orthorhombic As3SSc4 [Cmmm] / r2SCAN / density: 4.571 g/cm³ / mean distance to the nearest neighbour: 2.704 Å / lattice constant a: 7.659 Å / lattice constant b: 10.82 Å / lattice constant c: 3.828 Å / mean distance from the S site to its 6 nearest neighbours: 2.708 Å
monoclinic GeSeSn2Te2 [C2] / r2SCAN / mean distance from the Ge site to its 6 nearest neighbours: 3.069 Å
tetragonal Ba2BiK2Sb [P-4m2] / r2SCAN / formation energy: -0.93 eV per atom
cubic Cd4OTe3 [P-43m] / r2SCAN / density of states within about 0.4 eV of the Fermi level: 0.297 states/eV per atom / energy of mixing from CdTe and CdO in the F-43m structure: 121.9 meV/atom
cubic CuMgPd2 [Fm-3m] / r2SCAN / density of states within about 0.2 eV of the Fermi level: 0.172 states/eV per atom / mean Fermi velocity: 10.09 10⁵ m/s / Drude plasma energy (mean over directions): 5.749 eV / resistivity times mean free path, ρλ (mean over directions): 15.31 10⁻¹⁶ Ω m²
tetragonal C2SrTi2 [I4/mmm], in the unit cell of SrMn2C2 / HSE06 (remark: without LO-TO splitting) / highest zone-center phonon: 689 cm⁻¹
tetragonal Ba2FInO3 [P4/nmm], (001) biaxial strain, ε = -2% / DD-PBE0 / computed smallest direct gap: 5.680 eV
MoNbAl2 [P4/mmm] / PET-OMAD-S (machine-learned potential) (remark: without LO-TO splitting) / highest zone-center phonon: 331 cm⁻¹
orthorhombic ordered Al0.5Ga0.5Pd [Cmcm] / PBEsol (remark: without LO-TO splitting) / highest zone-center phonon: 270 cm⁻¹
monoclinic Ba2O9V3 [P2_1] / HSE06 / volume: 15.1 Å³ per atom; vs experiment: volume = 14.70 Å³/atom (diffraction)
tetragonal CaNb2Ru3 [P4/mmm] / PBEsol / density of states within about 0.2 eV of the Fermi level: 0.468 states/eV per atom / shear modulus (Hill average): 73.00 GPa / Young's modulus (Hill average): 187.8 GPa / elastic constant C11: 294.9 GPa / elastic constant C12: 97.80 GPa / elastic constant C13: 87.06 GPa
trigonal Al2InO6Sc [P-3m1] / HSE06 / computed band gap: 4.74 eV
cubic NiPtSi [F-43m] / r2SCAN / density of states within about 0.2 eV of the Fermi level: 0.503 states/eV per atom / mean Fermi velocity: 5.730 10⁵ m/s / shear modulus (Hill average): 49.37 GPa / Young's modulus (Hill average): 137.2 GPa / elastic constant C11: 252.8 GPa / elastic constant C12: 184.8 GPa
tetragonal Au2Si2Y [I4/mmm] / optPBE-vdW / density of states within about 0.2 eV of the Fermi level: 0.255 states/eV per atom
tetragonal Bi2CsMg2Rb [P4mm] / MACE-MPA-0 (machine-learned potential) / formation energy: -0.47 eV per atom
Na2SrSbH [P4/mmm] / PET-MAD-S 1.6 (machine-learned potential) / volume: 23.6 Å³ per atom
MgZn2SeTe2 [P3m1] / TASK / computed band gap: 2.14 eV
tetragonal RhTi2W [P4/mmm] / PET-OMat-S (machine-learned potential) / formation energy: -0.45 eV per atom
rhombohedral Bi2Se3 (bismuth selenide) [R-3c] / PBEsol (remark: doubtful) / mean electronic relative permittivity: 18.52 / long-wavelength refractive index (mean over directions): 4.303; vs experiment: Bi2Se3 (R-3m): electronic permittivity = 25.6 (in the basal plane, infrared reflectivity)
tetragonal silicon disulfide [I-42d] / PET-OMat-S (machine-learned potential) / lowest optical phonon at the zone centre (negative if imaginary): 108.0 cm⁻¹
orthorhombic AlAu2CaMg [F222] / HSEsol / density of states within about 0.4 eV of the Fermi level: 0.391 states/eV per atom
orthorhombic Mo4TaW3 [Pmmm], (100) biaxial strain, ε = +0.75% / rev-vdW-DF2 / density of states within about 0.2 eV of the Fermi level: 0.544 states/eV per atom
chalcopyrite CuGaTe2 [I-42d], +3% uniaxial strain along [100], other dimensions held / HISS+SOC / computed band gap: 1.40 eV; vs experiment: unstrained CuGaTe2 (chalcopyrite, I-42d): band gap = 1.18 eV
cubic H6Li2Pd [Fm-3m] / LDA / formation energy: -0.37 eV per atom
orthorhombic AlGa2N4Sc [Amm2], +1.5% [100] uniaxial strain / r2SCAN / lattice constant a: 3.278 Å / lattice constant b: 6.533 Å / lattice constant c: 8.986 Å / density: 4.615 g/cm³ / mean distance to the nearest neighbour: 1.938 Å / shortest distance from Sc to its first shell of neighbours: 2.033 Å
orthorhombic AlIn3P2Sb2 [Cmm2] / r2SCAN (remark: without LO-TO splitting) / highest zone-center phonon: 362 cm⁻¹
cubic AgLaSnSr [F-43m] / MACE-MPA-0 (machine-learned potential) / volume: 29.9 Å³ per atom
CdTe (cadmium telluride), +2% [001] uniaxial strain / r2SCAN (remark: without LO-TO splitting) / highest zone-center phonon: 137 cm⁻¹; vs experiment: unstrained CdTe (F-43m): highest zone-centre phonon = 141 cm⁻¹ (Raman scattering)
Mg3Hf2TiIr3Ga3 [Imm2], +3.6% biaxial strain in the (001) plane / r2SCAN / lowest optical phonon at the zone centre (negative if imaginary): 45.68 cm⁻¹ / mean electronic relative permittivity: 18.98 / long-wavelength refractive index (mean over directions): 4.356
tetragonal InAsO4 (indium arsenate) [I-4] / PBEsol / static dielectric constant: 5.7
tetragonal CoNi4Pd3 [P4/mmm] / PBEsol / volume: 12.1 Å³ per atom
2H-tin disulfide, +1.5% [1-100]/[0001] shear strain / rev-vdW-DF2 / energy relative to the unstrained cell: 0.161 meV/atom / shear stress: 0.148 GPa